Simulation summary

WC run on GaNi2V (#225) finished: density of states within about 0.2 eV of the Fermi level = 0.901 states/eV per atom, mean Fermi velocity = 2.290 10⁵ m/s
DFT (r2SCAN) run on ordered Sn0.5Ge0.5 (#166), under 2 GPa pressure finished: density of states within about 0.2 eV of the Fermi level = 0.132 states/eV per atom
r2SCAN+SOC run on fct FePt, +3% strain along the [100] axis, no transverse cell relaxation finished: density of states within about 0.2 eV of the Fermi level = 0.666 states/eV per atom, largest spin moment on one atom = 3.285 μB, largest orbital moment on one atom, in size = 0.062 μB; vs lab value: FePt (P4/mmm): ordered moment 2.8 μB (for Fe, by neutron diffraction, on a bulk sample)
BEEF-vdW run on MgCdZn2 (I4/mmm), on the lattice of MgAuZn2 finished: density of states within about 0.2 eV of the Fermi level = 0.328 states/eV per atom, mean Fermi velocity = 11.43 10⁵ m/s
HSE12s+SOC run on CaLaO6Zr2 (#155), at the lattice parameters of CaLaTi2O6 finished: density of states within about 0.2 eV of the Fermi level = 0.281 states/eV per atom
LAK run on N3RuZr2 (#164), at the lattice parameters of Zr2NbN3 finished: density of states within about 0.2 eV of the Fermi level = 0.307 states/eV per atom
DFT-PBEsol run on AuF6Y (#148) (remark: doubtful) finished: density of states within about 0.2 eV of the Fermi level = 0.903 states/eV per atom
r2SCAN+SOC run on MgRh2W (#123) finished: density of states within about 0.2 eV of the Fermi level = 0.586 states/eV per atom, mean Fermi velocity = 5.418 10⁵ m/s
GW (G0W0 from PBEsol) run on NbRuSi (P-6m2), +3% biaxial strain in the (10-10) plane finished: density of states within about 0.2 eV of the Fermi level = 0.551 states/eV per atom, mean Fermi velocity = 5.083 10⁵ m/s
hybrid DFT (HSE06) run on MnP-type NiSi (#62) finished: density of states within about 0.2 eV of the Fermi level = 0.189 states/eV per atom
DFT-PBEsol run on CuIn4IrSr2 (#38) finished: density of states within about 0.2 eV of the Fermi level = 0.472 states/eV per atom, shear modulus (Hill average) = 29.18 GPa, Young's modulus (Hill average) = 74.55 GPa, Poisson's ratio (Hill average) = 0.277, longitudinal speed of sound in a polycrystal = 3.465 km/s, transverse speed of sound in a polycrystal = 1.923 km/s
DFT (r2SCAN) run on C3GeSi4 (#215) finished: density of states within about 0.2 eV of the Fermi level = 0.111 states/eV per atom
r2SCAN+SOC run on Ir3Ru3V2 (#187) finished: density of states within about 0.2 eV of the Fermi level = 1.119 states/eV per atom
MS-PBEl run on Cu (#225), +2% strain along the [110] axis, no transverse cell relaxation finished: density of states within about 0.2 eV of the Fermi level = 0.299 states/eV per atom, mean Fermi velocity = 10.93 10⁵ m/s, energy relative to the unstrained cell = 1.278 meV/atom, uniaxial stress, positive in tension = 4.189 GPa
DFT (LDA) run on CN3Zr4 (#166), under +1.5% shear between [0001] and [1-100] finished: density of states within about 0.2 eV of the Fermi level = 0.304 states/eV per atom
hybrid DFT (HSE06) run on Nb8Tl (Fmmm) finished: density of states within about 0.2 eV of the Fermi level = 0.719 states/eV per atom